Ga7P3As2Sb2 in R3m (+2.4% shear deformation between [11-20] and [0001]) was studied in PET-OMat-S (machine-learned potential) (remark: without LO-TO splitting), where its ω_max(Γ) equals 348 cm^-1.
Within PBEsol, Si3C2 in Cm is found to have a V/N of 12 Å3/atom.
Within PBEsol, AuCu5 in P-62m (in the unit cell of AuZn5) is found to have a lowest optical phonon frequency at Γ (imaginary shown as negative) of 71.54 cm^-1.
chalcopyrite ZnSiAs2 was studied in HSE06, where its theoretical direct band gap equals 1.804 eV. When it is measured, the smallest direct gap is 2.12 eV (300 K, reflectance spectra).
CaZrHf2O7 in C2 was studied in HSE06+BSE, where its binding energy of the first direct exciton equals 0.940 eV, its first bright exciton energy E_X equals 5.404 eV and its n at 589 nm including e–h interaction equals 2.019.
post-perovskite MgGeO3 (+0.75% axial strain in the [010] direction) was studied in PBEsol, where its lowest optical phonon frequency at Γ (imaginary shown as negative) equals 120.4 cm^-1, its average electronic part of the relative permittivity equals 4.025 and its long-wavelength index of refraction (isotropic average) equals 2.006. As measured, unstrained MgGeO3 (phase not stated) has a refractive index of 1.741 (at 589 nm, least principal value).
Within r2SCAN+SOC, Au2ZnSnS3Te in Cm (remark: doubtful: it includes the strain energy of another functional's geometry) is found to have a formation energy per atom of -0.3 eV atom⁻¹.
CuC2N3 in Cmcm was studied in LDA (remark: doubtful: it includes the strain energy of another functional's geometry), where its formation energy per atom equals 0.2 eV atom⁻¹.
YTlGeI6 in P312 was studied in SevenNet-l3i5 (machine-learned potential) (remark: without LO-TO splitting), where its ω_max(Γ) equals 151 cm^-1.
Ag2GeS2Te in Imm2 was studied in PET-OMat-S (machine-learned potential), where its G_H equals 15.48 GPa, its modulus of elasticity (Hill average) equals 41.67 GPa, its ν (Hill average) equals 0.346, its speed of sound (longitudinal, polycrystalline) equals 3.578 km s⁻¹, its transverse sound velocity v_t of the polycrystalline aggregate equals 1.738 km s⁻¹ and its Debye temperature (elastic) equals 196.4 K.
Within r2SCAN+rVV10, B1 AlN (biaxial ε_∥ = -3%, (110) plane) is found to have a strain-induced change in total energy of 36.07 meV atom⁻¹ and an average in-plane stress (tensile positive) of -24.71 GPa.
Within HSE06, BaSrCdMoO6 in F-43m (remark: doubtful) is found to have a hole conductivity effective mass (directional harmonic mean) of 0.657 m0.
TiRu2AgAl2 in Cmmm was studied in optB88-vdW (remark: doubtful: it includes the strain energy of another functional's geometry), where its formation energy per atom equals -0.4 eV atom⁻¹.
Within MACE-MPA-0+D3(BJ) (machine-learned potential), LaScCu2O4 in P-3m1 is found to have a formation energy per atom of -2.3 eV atom⁻¹.
Mg2OS in Pmmn (biaxial ε_∥ = +0.8%, (001) plane) was studied in DD-PBE0, where its theoretical band gap equals 4.9 eV.
Within r2SCAN+rVV10+SOC, CaRh2TlGe in I4mm (under 5 GPa) is found to have a N(E) within ~0.2 eV of E_F of 0.383 states/eV per atom.
B2 RuAl in Pm-3m was studied in r2SCAN, where its lattice parameter along the a axis equals 2.982 Å, its density equals 8.017 g/cm³, its mean nearest-neighbour distance equals 2.583 Å, its shortest Al–neighbor distance in the first coordination shell equals 2.583 Å and its longest Al–neighbour distance in the first coordination sphere equals 2.583 Å. When RuAl (Pm-3m) is measured, a = 2.992 Å (diffraction) and the density is 7.95 g/cm³ (B2).
NiAu in P4/nmm was studied in HISS (remark: doubtful: the cell isn't fully relaxed), where its theoretical band gap equals 0.0 eV.
NbVS5 in Pnma was studied in PET-OMAD-S (machine-learned potential), where its lowest optical phonon frequency at Γ (imaginary shown as negative) equals -43.55 cm^-1.
Within r2SCAN, Y3RuNi2 in P4/mmm (in the unit cell of Y3RuAu2) is found to have a ρ_0λ along c of 10.53 10⁻¹⁶ Ω m².
MoN in P6_3/mmc (biaxial ε_∥ = -2.4%, (11-20) plane) was studied in r2SCAN, where its lattice parameter along the a axis equals 2.808 Å, its unit-cell parameter c equals 11.12 Å, its density equals 9.426 g/cm³, its mean nearest-neighbour distance equals 2.119 Å, its shortest Mo–neighbor distance in the first coordination shell equals 2.102 Å and its longest Mo–neighbour distance in the first coordination sphere equals 2.183 Å. When unstrained MoN (hexagonal) is measured, the density is 9.2 g/cm³ (298 K).
Within r2SCAN+SOC, Ta5Ru in Cmmm is found to have a N(E) within ~0.2 eV of E_F of 0.786 states/eV per atom.
HfTi2O in Cmmm was studied in r2SCAN, where its lowest optical phonon frequency at Γ (imaginary shown as negative) equals 155.7 cm^-1.
Sr2Ca2Bi2S in I4/mmm (-4.5% uniaxial strain along [001], other dimensions held) was studied in MN12-SX, where its theoretical direct band gap equals 1.611 eV.
Li2SnO3 in Cmmm was studied in LDA, where its theoretical direct band gap equals 2.664 eV.
Within PET-OMat-S (machine-learned potential), MgInAlTe4 in I-4 (remark: without LO-TO splitting) is found to have an ω_max(Γ) of 309 cm^-1.
NiSi in P4/nmm was studied in LDA, where its V/N equals 11 Å3/atom. When NiSi (Pnma) is measured, the volume is 12.09 Å³/atom (diffraction).
Within HSE06, Ta2PtTi3 in R-3m is found to have a V/N of 17 Å3/atom.
antifluorite Rb2Te was studied in PET-MAD-S 1.6 (machine-learned potential), where its V/N equals 52 Å3/atom.
Within WC, Hf3TaP in Pm-3m is found to have a formation energy per atom of 0.0 eV atom⁻¹.
Within BEEF-vdW, BiInO2S in P4mm is found to have a V/N of 19 Å3/atom.
Nb3AlC in Pm-3m was studied in HSE06, where its N(E) within ~0.2 eV of E_F equals 0.913 states/eV per atom.